Calculated properties

According to MGGAC, Mg4HfGeO8 (F-43m) has a mean electron effective mass of 0.37 m_e.
At the MS0 level, full-Heusler MnFe2Si (uniaxial strain ε = -0.75% along [001]) shows a net magnetic moment of 0.75 μB/atom. When unstrained MnFe2Si (Fm-3m) is measured, the saturation moment per atom is 0.4625 μB (2 K, spontaneous magnetization).
At the MACE-MPA-0 (machine-learned potential) level, orthorhombic Pt2PdGa (Fmmm) (remark: without LO-TO splitting) shows a highest zone-center phonon frequency of 225 cm-1.
At the LC-ωPBE level, tetragonal ordered Ge0.25Si0.75 (I-42d) shows a calculated smallest direct gap of 5.282 eV.
According to r2SCAN, HfCoNiSi3 (R3m) (+1% biaxial strain in the (0001) plane, other dimensions held) (remark: without LO-TO splitting) has a highest zone-center phonon frequency of 336 cm-1.
At the HSE06 level, cubic Li12Bi3Sb (Pm-3m) (remark: doubtful: it includes the strain energy of another functional's geometry) shows an energy of mixing from Li3Sb and Li3Bi in the Fm-3m structure of 0.963 meV/atom.
At the LDA level, orthorhombic AuInSn (Pmn2_1) shows a volume of 23.2 Å³/atom.
At the r2SCAN level, Sn2Ge2STe3 (R3m) shows a mean electron effective mass of 0.26 m_e.
According to LDA, Al3P2As (I-4m2) (+1% biaxial strain in the (110) plane, other dimensions held) has a calculated smallest direct gap of 1.741 eV.
According to PBEsol, Ga5AsSb4 (I-4m2) has a formation energy of -0.14 eV/atom.
According to PBEsol, wurtzite cadmium telluride (P6_3mc) ((11-20) plane strained biaxially by +3%) (remark: without LO-TO splitting) has a highest zone-center phonon frequency of 136 cm-1. As measured, unstrained CdTe (F-43m) has a highest zone-centre phonon of 141 cm⁻¹ (Raman scattering).
According to MS-B86bl, cubic Fe3In (Pm-3m) has a density of states within about 0.2 eV of the Fermi level of 0.533 states/eV per atom, a mean Fermi velocity of 3.388 10⁵ m/s, a spin polarisation near the Fermi level of -45.56 % and a largest spin moment on one atom of 2.511 μB.
According to r2SCAN, rhombohedral Sn2AsS (R-3m) (uniaxial strain ε = -3.6% along [11-20]) (remark: without LO-TO splitting) has a highest zone-center phonon frequency of 164 cm-1.
According to PBEsol, tetragonal Ta3In (P4/mmm) has an elastic constant C13 of 127.5 GPa, an elastic constant C33 of 217.0 GPa, an elastic constant C44 of 103.6 GPa, a Poisson's ratio (Hill average) of 0.296, a longitudinal speed of sound in a polycrystal of 4.319 km/s and a transverse speed of sound in a polycrystal of 2.323 km/s.
According to r2SCAN+SOC, rhombohedral In2Al2AsBi3 (R3m) has a volume of 32.8 Å³/atom.
According to BLYP, rhombohedral BaLa2Ru (R3m) has a density of states within about 0.2 eV of the Fermi level of 0.731 states/eV per atom and a mean Fermi velocity of 2.475 10⁵ m/s.
At the DD-r2SCANH level, tetragonal ordered BeS0.5Se0.5 (I-42d) (at p = 10 GPa) shows a calculated band gap of 3.99 eV.
At the OFR2 level, NiCu (Pm-3m) shows a density of states within about 0.2 eV of the Fermi level of 1.635 states/eV per atom, a mean Fermi velocity of 1.855 10⁵ m/s, a spin polarisation near the Fermi level of -40.85 % and a largest spin moment on one atom of 0.159 μB.
At the r2SCAN level, orthorhombic ordered Mg0.75Hg0.25S (Cmmm) (+5.4% [100]/[010] shear strain) (remark: without LO-TO splitting) shows a highest zone-center phonon frequency of 319 cm-1.
According to PBEsol, trigonal NaGeO6I (P312) (remark: without LO-TO splitting) has a highest zone-center phonon frequency of 692 cm-1.
At the N12 level, GaNbO4 (F-43m) (+1.5% uniaxial strain along [110]) shows a lowest optical phonon at the zone centre (negative if imaginary) of 43.19 cm⁻¹, a mean electronic relative permittivity of 2.361 and a long-wavelength refractive index (mean over directions) of 1.537.
According to r2SCAN, Nb3W2Mo (P2/m) has a volume of 16.8 Å³/atom.
According to r2SCAN, Zr3Nb2MoN6 (P3m1) has a lattice constant a of 3.053 Å, a lattice constant c of 16.65 Å, a density of 7.901 g/cm³ and a mean distance to the nearest neighbour of 2.218 Å.
According to r2SCAN, tetragonal TaMoN (P4/nmm) has a volume of 12.3 Å³/atom. As measured, it has a volume of 12.34 Å³/atom (diffraction).
According to HSE06, tetragonal LaCd2HgSi (I4mm) has a formation energy of -0.41 eV/atom.
According to SCC-DFTB (tight binding), hexagonal diamond Si (P63/mmc) (+2% biaxial strain in the (11-20) plane, other dimensions held) has a lowest optical phonon at the zone centre (negative if imaginary) of 129.9 cm⁻¹.
According to r2SCAN, tetragonal Mg4Mn4Si3Ge (I4mm) (uniaxial strain ε = +1% along [110]) (remark: not the ground state; doubtful: the cells may be in different spin or electronic states, so their differences needn't come from the stated change) has a lowest optical phonon at the zone centre (negative if imaginary) of 125.6 cm⁻¹.
At the HSE06 level, GeSi6C (R3m) shows a density of states within about 0.2 eV of the Fermi level of 0.022 states/eV per atom.
According to PBEsol, orthorhombic Sc2S2Se (Immm) has a hole mass (harmonic mean over directions) of 0.308 m_e, a shear modulus (Hill average) of 36.51 GPa, a Young's modulus (Hill average) of 90.75 GPa, a Poisson's ratio (Hill average) of 0.243 and a longitudinal speed of sound in a polycrystal of 5.518 km/s.
At the HSE06 level, tetragonal SrAg2SnSi (I4mm) (remark: without LO-TO splitting) shows a highest zone-center phonon frequency of 288 cm-1.
At the PET-MAD-S 1.6 (machine-learned potential) level, orthorhombic CsRbLi2Hg2S4 (Cmm2) shows a formation energy of -1.06 eV/atom.
According to r2SCAN+SOC, tetragonal Zr3Pd4Bi2As2 (I-42m) has a hole mass (harmonic mean over directions) of 0.504 m_e and an energy of mixing from Zr3Pd4As4 and Zr3Pd4Bi4 in the I-42m structure of 41.14 meV/atom.